Calculated properties

PBE0@PBE run on (11-20) CdBeSeTe surface (space group P3m1), 6.2 Å thick film finished: E_vac − E_CBM = 3.17 eV
PBE+D3(BJ) run on Bi2Sb2Se3Te3 (space group Pm), sheet, thickness of 2 layers finished: calculated direct gap E_g,dir = 0.434 eV
DFT-LDA run on GeI2 (space group R-3m), sheet, thickness of 3 layers finished: energy of cleavage = 0.14 J/m2
HSE06@PBE run on (001) rock-salt PbTe surface (space group Fm-3m), 16.1 Å thick film finished: calculated VBM–CBM gap = 1.22 eV; vs observed: bulk PbTe (rock salt, Fm-3m): band gap = 0.31 eV (300 K)
WC run on PdNiGeSi (space group Pmn21) finished: density of states within about 0.4 eV of the Fermi energy = 0.298 states/eV per atom
r²SCAN+rVV10 run on MoSSe (space group P63mc), sheet, thickness of 3 layers (remark: doubtful) finished: ionization energy = 4.06 eV
DFT (PBE) run on (100) Ni2GaBi surface (space group Pmn21), 8.1 Å thick film finished: density of states within about 0.2 eV of the Fermi energy = 0.684 states/eV per atom
GFN1-xTB (tight binding) run on Al3InAs4 (space group P-43m) finished: highest zone-center phonon frequency of the computed cell = 354.9 cm^-1
r2SCAN meta-GGA run on (100) tetragonal HfO2 surface, 8.9 Å thick film finished: surface formation energy = 1.72 J/m2
DFT-LDA run on V2CN (space group P4/mmm), (110) surface, 10.3 Å film finished: calculated VBM–CBM gap = 0.00 eV
EAM (force field) run on L12 Pd3Au finished: average volume per atom = 15.3 Å³/atom
DFT (PBEsol) run on Hf4PtCd (space group C2/m), (100) surface, 22.6 Å film finished: average nearest-neighbour interatomic distance = 2.873 Å, slab thickness between the outermost nuclei = 20.44 Å, shortest interatomic contact = 2.737 Å
r²SCAN+SOC run on TiVRuC (space group P-3m1) finished: density of states within about 0.4 eV of the Fermi energy = 0.649 states/eV per atom
DFT (PBEsol) run on HfZr2TiO8 (space group Pm) finished: calculated widest band gap in the vicinity of the Fermi level = 3.047 eV, calculated energy gap between occupied and unoccupied states = 3.047 eV
DFT (PBE) run on YInO3 (space group C2/m) finished: D_calc = 5.752 g/cm3, average nearest-neighbour interatomic distance = 2.157 Å, unit-cell parameter a = 12.29 Å, b-axis length = 3.402 Å, lattice constant c = 7.225 Å, conventional unit-cell parameter β = 105.8 degrees
DFT (PBEsol) run on (11-20) AlBNSb surface (space group R3m), 5.1 Å thick film finished: surface formation energy = 0.72 J/m2
DFT (PBEsol) run on PbGeS3, neutral lead vacancy defect (VPb) in a sheet, 20-atom supercell (remark: doubtful) finished: ionization energy = 6.25 eV
DFT (PBEsol) run on Mo3TlTe3 (space group P63/m), neutral tellurium-on-molybdenum antisite (TeMo), vs. pure elements, 28 atoms/cell finished: energy of formation = 1.95 eV
MACE-MPA-0 (machine-learned potential) run on rhombohedral KNbO3, titanium replacing niobium (TiNb), 1 of 7 replaced finished: substitution energy E_sub = 0.51 eV
CHGNet 0.3.0 (machine-learned potential) run on hexagonal Y2O3 (space group P-3m1) finished: average volume per atom = 13.9 Å³/atom; vs observed: Y2O3 (Ia-3): volume = 14.81 Å³/atom (diffraction)
DFT (PBEsol) run on TiGeSi (space group P21/c) finished: unit-cell parameter a = 6.013 Å, b-axis length = 4.878 Å, lattice constant c = 6.005 Å, D_calc = 5.606 g/cm3, average nearest-neighbour interatomic distance = 2.537 Å, conventional unit-cell parameter β = 91.74 degrees
r2SCAN meta-GGA run on HfZr3N4 (space group P-6m2), oxygen replacing nitrogen (ON) (next to 3 Hf and 3 Zr), 1 of 16 replaced finished: density of states within about 0.4 eV of the Fermi energy = 0.261 states/eV per atom
DFT (PBEsol) run on (110) CsCl-type RuAl surface, 6.3 Å thick film finished: density of states within about 0.2 eV of the Fermi energy = 0.952 states/eV per atom
PET-OMAD-S (machine-learned potential) run on VGe2Sb (space group R3m) finished: E_form = 0.15 eV atom⁻¹
PW91 run on Mg2SnPCl3 (space group P4/mmm), Si substituting for P, 1 in 4 finished: density of states within about 0.4 eV of the Fermi energy = 0.093 states/eV per atom
PET-OMat-S (machine-learned potential) run on Nb2C (space group P-3m1) finished: average volume per atom = 14.3 Å³/atom
MACE-MPA-0+D3(BJ) (machine-learned potential) run on wurtzite ZnO (space group P63mc), neutral copper at an interstitial site (Cu_i), 36-atom supercell, Zn-rich conditions finished: energy of formation = 3.38 eV
r2SCAN meta-GGA run on (001) Ta4InTe4Se4 surface (space group F-43m), 5.6 Å thick film finished: E_vac − E_F = 4.68 eV
r2SCAN meta-GGA run on (001) Na4IrO4 surface (space group I4/m), 9.5 Å thick film (remark: doubtful) finished: highest spin moment of any atom = 1.739 μ_B
r2SCAN meta-GGA run on Ge2Si (space group P21/m), arsenic replacing silicon (AsSi), 1 of 8 replaced (remark: doubtful: it includes the strain energy of another functional's geometry) finished: substitution energy E_sub = 0.43 eV
HSE06@PBE run on 2H-WS2 (space group P63/mmc) finished: calculated direct gap E_g,dir = 2.326 eV; vs observed: smallest direct gap = 1.98 eV (300 K, A exciton transition energy, exciton binding not added)
DFT (PBE) run on NiCdSn2 (space group P-3m1), (10-10) surface, 7.3 Å film finished: density of states within about 0.2 eV of the Fermi energy = 0.558 states/eV per atom